Simulation summary

Compound; Space group; System; Theory; Remark; Result; measured
Mn2TaO6; P42/mnm, no. 136; -; r2SCAN; -; mean atomic volume 10.3 Å³ per atom; -
LiBe4Zn; F-43m; -; r2SCAN; -; mean atomic volume 9.6 Å³ per atom; -
YCrP; P4/nmm, no. 129; -; r2SCAN; -; "ρ_calc 5.22 g/cc; cohesive energy per atom 4.65 eV/atom; density of states at the Fermi energy 0.439 per eV per atom"; -
Y2Fe2Br; P63/mmc, no. 194; -; r2SCAN; the magnetic order is undecided; "site magnetic moment (max.) 1.58 μB; saturation magnetic polarisation Js 0.00 T; spin polarization ratio at the Fermi energy (absolute value) 0.0 %; lowest energy among non-FM spin configurations, referenced to FM -1 meV per magnetic atom"; -
SrNbN2; R-3m, no. 166; NM calculation; PBE; -; incompressibility 176 GPa; -
ZrReB; P-62m, no. 189; -; r2SCAN; -; "ρ_calc 11.60 g/cc; energy above the convex hull of competing phases 264 meV atom⁻¹; cohesive energy per atom 6.95 eV/atom; density of states at the Fermi energy 0.89 per eV per atom"; -
Na3Cd2Cl7; R-3m, no. 166; -; HSE06; -; calculated smallest direct band-gap energy Eg,dir 4.35 eV; -
LiMn3O4; Immm, no. 71; -; r2SCAN; -; "ρ_calc 4.98 g/cc; energy above the convex hull of competing phases 23 meV atom⁻¹; cohesive energy per atom 4.86 eV/atom; density of states at the Fermi energy 0.15 per eV per atom"; -
HgTe; F-43m; -; PBE; -; "ρ_calc 7.41 g/cc; energy above the convex hull of competing phases -175 meV atom⁻¹; cohesive energy per atom 1.47 eV/atom; density of states at the Fermi energy 0.011 per eV per atom"; density = 8.12 g/cm³ (zincblende, calculated from unit cell), cohesive energy = 1.64 eV per atom
TmIn; Pm-3m; -; r2SCAN; -; mean atomic volume 25.2 Å³ per atom; volume = 26.14 Å³/atom (diffraction)
CaCdSe2; R-3m, no. 166; -; r²SCANh; -; calculated VBM–CBM gap 2.78 eV; -
Sb2SeS2; C2, no. 5; -; r²SCAN+rVV10; -; "ρ_calc 4.84 g/cc; cohesive energy per atom 3.17 eV/atom"; -
YMn2PdO6; Cmmm, no. 65; -; r²SCAN+U; -; "site magnetic moment (max.) 3.27 μB; saturation magnetic polarisation Js 0.72 T; spin polarization ratio at the Fermi energy (absolute value) 100 %; lowest energy among non-FM spin configurations, referenced to FM 26 meV per magnetic atom"; -
Pd2ScO4; I41/a, no. 88; -; r2SCAN; -; "ρ_calc 7.04 g/cc; energy above the convex hull of competing phases 10 meV atom⁻¹; cohesive energy per atom 5.08 eV/atom; density of states at the Fermi energy 0.15 per eV per atom"; -
KTaMoO6; Ima2, no. 46; NM calculation; r2SCAN; -; mean atomic volume 16.1 Å³ per atom; -
La4Tc3O12; R-3, no. 148; -; r2SCAN; -; "ρ_calc 7.14 g/cc; energy above the convex hull of competing phases -5 meV atom⁻¹; cohesive energy per atom 6.43 eV/atom"; -
Sr3Pd2O7; I4/mmm; -; r2SCAN; -; "site magnetic moment (max.) 0.12 μB; saturation magnetic polarisation Js 0.01 T; spin polarization ratio at the Fermi energy (absolute value) 0.0 %; lowest energy among non-FM spin configurations, referenced to FM 4 meV per magnetic atom"; -
BaAlGeH; P3m1, no. 156; -; HSE06; -; "calculated smallest direct band-gap energy Eg,dir 1.67 eV; ρ_calc 4.62 g/cc; energy above the convex hull of competing phases -89 meV atom⁻¹"; -
HfGeF6; Fm-3m; -; r²SCAN0; -; mean atomic volume 18.9 Å³ per atom; -
LiBO2; C222, no. 21; -; r2SCAN; -; mean atomic volume 7.0 Å³ per atom; LiBO2 (P21/c): volume = 9.26 Å³/atom (diffraction)
CsScCl3; P63/mmc, no. 194; -; r2SCAN; -; "ρ_calc 3.32 g/cc; energy above the convex hull of competing phases 27 meV atom⁻¹; cohesive energy per atom 4.00 eV/atom"; -
SiO2; I41/amd, no. 141; -; r2SCAN; -; net magnetization 0.00 μ_B/atom; -
Ta3NbB4S2; P3m1, no. 156; -; r²SCAN+rVV10; -; "ρ_calc 9.32 g/cc; cohesive energy per atom 7.19 eV/atom; density of states at the Fermi energy 0.19 per eV per atom"; -
MgSiH3F9; R3; -; r2SCAN; -; mean atomic volume 10.4 Å³ per atom; -